{"formula": "KC2O3F3", "sg": "Cm, No. 8", "xc": "DFT (r2SCAN)", "net magnetization [μB per atom]": 0.00}
{"formula": "Al4GaNi2Sc", "sg": "I4/mmm, No. 139", "xc": "DFT (PBEsol)", "resistivity ρ at 300 K [μΩ·cm]": 10.7}
{"formula": "Ga2BaH2", "sg": "P-3m1, No. 164", "xc": "r2SCAN+rVV10", "enthalpy of formation [eV/atom]": -0.57}
{"formula": "Re2SrP2", "sg": "I4/mmm, No. 139", "xc": "r2SCAN, for the best-conducting or the mean polarisation", "lowest plasmon excitation energy (polarization-averaged or polarized along the best-conducting direction) [eV]": 18.04}
{"formula": "Li3ScF6", "sg": "P321", "xc": "hybrid DFT (HSE06)", "computed smallest direct gap [eV]": 9.25}
{"formula": "Ni3Na2S4", "sg": "Fmmm, No. 69", "case": "gap: HSE06, wavelength: 589, thickness: 500", "xc": "r2SCAN with independent particles and HSE06's gap, at long wavelengths", "n(0) (IPA)": 2.67, "static birefringence Δn (IPA)": 0.078}
{"formula": "Ta2Se", "sg": "P4/nmm", "xc": "DFT (PBEsol)", "phonon-limited electrical resistivity at 300 K in the lowest-resistivity direction [μΩ·cm]": 81.06, "electrical resistivity anisotropy ratio (max/min)": 1.63, "line resistivity at 8 nm linewidth and 300 K (square cross-section) [μΩ·cm]": 112.1}
{"formula": "Ag2Mo2O7", "sg": "P-1", "xc": "DFT (r2SCAN)", "mass per unit volume [g/cm³]": 5.90, "E_compound − E_competing phases [meV atom⁻¹]": 0, "cohesion energy [eV/atom]": 4.95}
{"formula": "BiAgSeS", "sg": "Cc, No. 9", "xc": "hybrid DFT (HSE06)", "computed smallest direct gap [eV]": 0.93}
{"formula": "Mg3Pt3SnSb2", "sg": "Imm2", "xc": "r2SCAN, for the best-conducting or the mean polarisation", "lowest plasmon excitation energy (polarization-averaged or polarized along the best-conducting direction) [eV]": 2.40}
{"formula": "AlSi7O5N7", "sg": "P1, No. 1", "xc": "DFT (r2SCAN)", "V/N [Å³ per atom]": 12.0}
{"formula": "TaRhO4", "sg": "P-42_1m, No. 113", "xc": "hybrid DFT (HSE06)", "computed smallest direct gap [eV]": 3.07}
{"formula": "calcium imide (CaNH)", "sg": "P4/nmm, No. 129", "xc": "rev-vdW-DF2", "enthalpy of formation [eV/atom]": -0.76}
{"formula": "Lu2AgCuTe4", "sg": "P-4", "xc": "r2SCAN+rVV10", "remark": "without LO-TO splitting", "highest Γ-point phonon frequency [1/cm]": 162}
{"formula": "HgPbF4", "sg": "P4/mmm, No. 123", "xc": "DFT (r2SCAN)", "V/N [Å³ per atom]": 15.6}
{"formula": "LuThRh6", "sg": "Fm-3m", "case": "wavelength: 633, thickness: 10", "xc": "PBEsol, from the optical spectrum", "ħω_p (Drude) [eV]": 5.48}
{"formula": "delafossite CuAlO2", "sg": "R-3m", "xc": "derived from r2SCAN and from harmonic phonons (PBEsol)", "C_V per unit volume at 298 K from PBEsol harmonic phonons [MJ/(m³·K)]": 2.97}
{"formula": "LiNa2Sb", "sg": "F-43m, No. 216", "xc": "DFT (PBE)", "net magnetization [μB per atom]": 0.00}
{"formula": "TlNaRb2Br6", "sg": "Fm-3m, No. 225", "xc": "an optimally tuned hybrid with spin-orbit coupling", "computed E_gap [eV]": 3.22}
{"formula": "BeMo3", "sg": "Pm-3n, No. 223", "experimental value": "density 8.425 g/cm³ (X-ray density)", "xc": "DFT (PBE)", "mass per unit volume [g/cm³]": 8.70, "E_compound − E_competing phases [meV atom⁻¹]": 117, "cohesion energy [eV/atom]": 5.67, "DOS(E_F) [per eV per atom]": 0.82}
{"formula": "zinc-blende CuCl", "sg": "F-43m", "experimental value": "electron mass 0.43 m_e (experimental value from a literature table), hole mass 2 m_e", "xc": "r2SCAN+rVV10", "DOS effective mass of electrons m_de [m_e]": 0.28, "m*_e along the lightest axis [m_e]": 0.29, "electron effective mass in the heaviest direction [m_e]": 0.29, "energy separation to the next conduction band at the CBM [eV]": 5.00, "valence-band DOS effective mass [m_e]": 4.41, "lowest hole effective mass in any crystal direction [m_e]": 1.67}
{"formula": "Rh2CaO4", "sg": "Pnma, No. 62", "xc": "G0W0 from r2SCAN", "minimum over k of E_c(k) − E_v(k) in r2SCAN-based G0W0 [eV]": 2.27, "smallest vertical gap minus band gap by single-shot GW on r2SCAN orbitals [eV]": 0.02}
{"formula": "witherite (BaCO3)", "sg": "Pnma", "xc": "DFT (r2SCAN)", "high-frequency dielectric constant": 2.69, "min. optical phonon freq. (Γ point) [1/cm]": 73, "frequency of the highest optical mode at the Γ point (LO–TO splitting included) [1/cm]": 1531}
{"formula": "BeLi6O4", "sg": "Cmcm, No. 63", "case": "temperature: 300, bands: hse06, carriers: holes, doping: 19", "xc": "phonons at Γ and the response to a field (r2SCAN)", "AMSET input static dielectric constant ε_0": 7.0, "polar phonon effective energy ħω_eff [meV]": 95}
{"formula": "MnKSe2", "sg": "I-4m2, No. 119", "xc": "DFT (r2SCAN)", "current spin polarization [%]": 100, "minimum plasma frequency over all directions [eV]": 1.49, "max. eigenvalue of the ω_p tensor [eV]": 2.76, "ρλ product [10⁻¹⁶ Ω m²]": 33.3, "resistivity times electron mean free path along the axis where the product is smallest [10⁻¹⁶ Ω m²]": 25.5, "resistivity × electron MFP, worst axis [10⁻¹⁶ Ω m²]": 85.7}
{"formula": "AlNaSiO4", "sg": "P1, No. 1", "experimental value": "AlNaSiO4 (nepheline, P63): static permittivity 6.82 (natural mineral)", "xc": "r2SCAN+rVV10", "static dielectric constant": 6.4}
{"formula": "NbO2(ClO2)", "sg": "P21/m", "xc": "r2SCAN+rVV10", "enthalpy of formation [eV/atom]": -1.58}
{"formula": "NbC", "sg": "R-3m", "experimental value": "NbC (Fm-3m): formation enthalpy -138.9 kJ/mol (298 K)", "xc": "DFT (r2SCAN)", "enthalpy of formation [eV/atom]": -0.58}
{"formula": "BiAgLi2Se3", "sg": "Cc, No. 9", "xc": "r2SCAN+rVV10", "mass per unit volume [g/cm³]": 5.85, "E_compound − E_competing phases [meV atom⁻¹]": 67, "cohesion energy [eV/atom]": 3.17}
{"formula": "La3AcSb2", "sg": "P-4m2", "xc": "DFT (PBEsol)", "net magnetization [μB per atom]": 0.00}
{"formula": "platinic oxide (PtO2)", "sg": "C2/m, No. 12", "case": "temperature: 300", "xc": "DFT (r2SCAN)", "r2SCAN-BTE phonon thermal conductivity at 300 K, maximised over all directions [W m⁻¹ K⁻¹]": 145.48, "lattice thermal conductivity along the least conductive direction at 300 K (BTE, r2SCAN) [W m⁻¹ K⁻¹]": 23.28, "κ_L,max/κ_L,min at 300 K (r2SCAN, BTE)": 6.25, "lattice contribution to the thermal conductivity at 300 K (directional average, single isotope per element, r2SCAN + BTE) [W m⁻¹ K⁻¹]": 70.76, "average frequency-normalised phonon linewidth at 300 K (Boltzmann transport, r2SCAN) [%]": 0.5, "fraction of the phonon thermal conductivity carried by interband tunneling at 300 K (r2SCAN BTE) [%]": 0.0}
{"formula": "Zn12Mg", "sg": "I4/mmm, No. 139", "xc": "DFT (r2SCAN)", "pressure derivative of the highest zone-centre vibrational frequency [cm⁻¹ per GPa]": 6.19, "mode Grüneisen parameter of the highest-frequency zone-center phonon": 1.96, "pressure coefficient of the highest-frequency Raman mode [cm⁻¹ per GPa]": 5.19, "minimum Grüneisen parameter of zone-center modes above 50 cm⁻¹": 1.43, "bulk modulus K under hydrostatic loading [GPa]": 84, "maximum phonon frequency ω_max at the Gamma point (no NAC) [1/cm]": 264}